{"formula": "rhombohedral Sc₃Fe₂Ru₆Ni", "sg": "R3̄m", "xc": "PBEsol", "V/N [Å³ per atom]": 15}
{"formula": "tetragonal Lu₄FeCd₃", "sg": "P4/mmm", "xc": "PBEsol", "V/N [Å³ per atom]": 22}
{"formula": "tetragonal Y₃Co₂Zn", "sg": "P4/mmm", "xc": "PBEsol", "V/N [Å³ per atom]": 19}
{"formula": "hexagonal RbKNaP", "sg": "P6₃mc", "xc": "PBEsol", "V/N [Å³ per atom]": 31}
{"formula": "TiRu", "sg": "Imma", "xc": "PBEsol", "V/N [Å³ per atom]": 14, "experiment": "TiRu (Pm-3m): volume = 14.42 Å³/atom (diffraction)"}
{"formula": "Hg2Cd4S3Se3", "sg": "P3m1", "case": "+1.6% biaxial strain in the (0001) plane", "xc": "PBEsol", "V/N [Å³ per atom]": 27}
{"formula": "tetragonal Ni₂TlSe₂", "sg": "I4/mmm", "xc": "PET-OMat-S (machine-learned potential)", "remark": "doubtful: it relaxed to a cell whose proportions differ from the given one's by over 8%", "V/N [Å³ per atom]": 20, "experiment": "volume = 20.04 Å³/atom (diffraction)"}
{"formula": "NbRuCu4", "sg": "F-43m", "xc": "r²SCAN", "V/N [Å³ per atom]": 13}
{"formula": "tetragonal Sr₂PtAuAl₁₂", "sg": "I4/mmm", "xc": "HSE03", "V/N [Å³ per atom]": 20}
{"formula": "tetragonal Hf₂MnPt₉", "sg": "P4/mmm", "case": "in the ferromagnetic phase", "xc": "PBEsol", "V/N [Å³ per atom]": 15}
{"formula": "triclinic C₃H₇NO₂", "sg": "P1̄", "case": "P = 1 GPa", "xc": "HSE06+D3", "V/N [Å³ per atom]": 8, "experiment": "C3H7NO2 (P-1) at ambient pressure: volume = 9.91 Å³/atom (diffraction)"}
{"formula": "monoclinic ZrNb₄", "sg": "C2/m", "xc": "HSE06", "V/N [Å³ per atom]": 19}
{"formula": "hexagonal GdGa₂", "sg": "P6/mmm", "case": "under uniaxial strain of +1% in the [11̄00] direction", "xc": "PET-OMat-S (machine-learned potential)", "V/N [Å³ per atom]": 22, "experiment": "unstrained GdGa2 (P6/mmm): volume = 21.30 Å³/atom (diffraction)"}
{"formula": "rhombohedral Na₃Ag₃Bi₂", "sg": "R3̄m", "xc": "MACE-MPA-0 (machine-learned potential)", "V/N [Å³ per atom]": 28}
{"formula": "pyrite platinum pernitride", "xc": "HSE06", "V/N [Å³ per atom]": 9}
{"formula": "CdClI", "sg": "P21/m", "case": "+1.2% uniaxial strain along [001]", "xc": "r2SCAN+D3(BJ)", "V/N [Å³ per atom]": 32}
{"formula": "CdZn2HgSe3Te", "sg": "Cm", "case": "Cm order with 50% unlike pairs", "xc": "Stillinger-Weber (force field)", "V/N [Å³ per atom]": 27}
{"formula": "rhombohedral BiTiF₆", "sg": "R3̄", "case": "under uniaxial strain of +0.75% in the [0001] direction", "xc": "PBEsol", "V/N [Å³ per atom]": 16}
{"formula": "AcRuCoO6", "sg": "P312", "case": "-1% biaxial strain in the (10-10) plane", "xc": "PET-OMat-S (machine-learned potential)", "V/N [Å³ per atom]": 13}
{"formula": "monoclinic PdAg", "sg": "P2₁/m", "xc": "EAM (force field)", "V/N [Å³ per atom]": 16}
{"formula": "tetragonal ZnCdTe₂", "sg": "P4̄m2", "xc": "MACE-MPA-0 (machine-learned potential)", "V/N [Å³ per atom]": 33}
{"formula": "monoclinic Ba₂PbWO₆", "sg": "C2/m", "xc": "HSE06", "V/N [Å³ per atom]": 16}
{"formula": "NbO2", "sg": "I41/amd", "xc": "r2SCAN+SOC", "V/N [Å³ per atom]": 12, "experiment": "NbO2 (I41/a): volume = 11.72 Å³/atom (diffraction)"}
{"formula": "tetragonal PtPd₂Au", "sg": "P4/mmm", "case": "biaxially strained by +3% in the (001) plane", "xc": "r2SCAN+SOC", "V/N [Å³ per atom]": 16}
{"formula": "tetragonal Ca₂Ag", "sg": "I4/mcm", "xc": "PET-OMAD-S (machine-learned potential)", "V/N [Å³ per atom]": 30}
{"formula": "YCuF6", "sg": "R-3", "xc": "r²SCAN", "V/N [Å³ per atom]": 14}
{"formula": "trigonal ScAl₆BP₈", "sg": "P3m1", "xc": "r²SCAN", "V/N [Å³ per atom]": 20}
{"formula": "rhombohedral TiSn₂S₃Se₃", "sg": "R3", "xc": "PET-OMat-S+D3(BJ) (machine-learned potential)", "V/N [Å³ per atom]": 23}
{"formula": "rhombohedral Pb₄ZnS₄Se", "sg": "R3m", "xc": "MACE-MPA-0 (machine-learned potential)", "V/N [Å³ per atom]": 26}
{"formula": "orthorhombic ZrMoSi", "sg": "Pnma", "case": "biaxially strained by +1% in the (100) plane", "xc": "r²SCAN", "V/N [Å³ per atom]": 17}
{"formula": "triclinic Cu₄P₃S₄", "sg": "P1̄", "xc": "PET-OMAD-S (machine-learned potential)", "V/N [Å³ per atom]": 18}
{"formula": "triclinic Mg₃Zn₃S₅Se", "sg": "P1", "case": "under uniaxial strain of +2.4% in the [100] direction", "xc": "PBEsol", "V/N [Å³ per atom]": 22}